Computed values

Zr6ON6 (space group R3m) by r2SCAN meta-GGA => ΔEf -2.03 eV atom⁻¹
CuNiSc4S8 (space group F-43m), (100) surface by r2SCAN meta-GGA => surface formation energy 0.60 J/m²
GeSi2Te4SeS (space group I212121) by r2SCAN+rVV10 => total magnetic moment per atom 0.00 μ_B/atom
calcite-type VBO3 by r2SCAN+U => total magnetic moment per atom 0.40 μ_B/atom; vs observed: saturation moment per atom 0.362 μB (single crystal, static magnetisation)
Fe6CoPd(110) slab (space group P4/mmm) by r2SCAN meta-GGA => surface formation energy 2.33 J/m²
VFeRuAl(111) slab (space group F-43m), non-spin-polarized by r2SCAN meta-GGA => surface formation energy 3.58 J/m²
CdGa39N40 (space group I-4), neutral point defect V_{N} by r2SCAN meta-GGA => vacancy-induced change in total magnetic moment 0.00 Bohr magnetons
Nb4FeGa (space group P4/mcc) by r2SCAN meta-GGA => modulus of rigidity (G) 94 GPa, E 239 GPa